DFT results

compound	space group	theory	atomic volume [A^3/atom]	experiment
silver tungsten telluride Ag2WTe4	I-42m	r²SCAN+rVV10	31.3	-
Tl2W3O12	C2/c	r²SCAN+U	13.5	-
Cd14SnTe16	P-42m	r²SCAN+rVV10	34.9	-
W3Cl2F14	P-1	r²SCAN+rVV10	16.6	-
Zr12SnTa2W2O36	C2	r2SCAN	12.5	-
TlAgMgCdSe4	P2221	r2SCAN	28.4	-
La3BiO4S2	P3m1	r²SCAN+rVV10	19.4	-
MgAl2Se2S2	R-3m	HSE06+D3	21.5	-
zinc beryllium selenide ZnBeSe2	Pmn21	r2SCAN	19.9	-
chromium tungsten oxide CrW2O6	P42/mnm	r2SCAN	10.6	-
intermetallic MgPt4Sn7	P-43m	r2SCAN	22.1	-
Hf2SiC	P63/mmc	r2SCAN	15.4	-
GeSe	P213	r2SCAN	25.2	GeSe (Pnma): volume 22.57 Å³/atom (diffraction)
Ba2Ac2GeS3	Pmma	r²SCAN+rVV10	32.0	-
MgIn10Se10S6	C2/m	r²SCAN+rVV10	24.9	-
lead lutetium bismuth telluride PbLu6Bi9Te24	R3m	r²SCAN+rVV10	34.2	-
wurtzite AlP	P63mc	r²SCAN+rVV10	20.5	-
thallium vanadium oxide TlV3O8	P21/m	r²SCAN+rVV10	13.1	volume 13.55 Å³/atom (diffraction)
cobalt niobium oxide CoNbO4	P2/c	r2SCAN	10.0	CoNbO4 (C2/m): volume 11.76 Å³/atom (diffraction)
HfSb2O5	Pbcn	HSE06	15.8	-
Ca3ErSc7ThO16	P21	r2SCAN	12.2	-
α-PbO2-type GeO2	-	r²SCAN+rVV10	9.1	GeO2 (P42/mnm): volume 9.21 Å³/atom (diffraction)
IrAsSe	R-3	r²SCAN+rVV10	17.6	-
AgAlO2	P63/mmc	PBEsol	11.0	volume 11.09 Å³/atom (diffraction)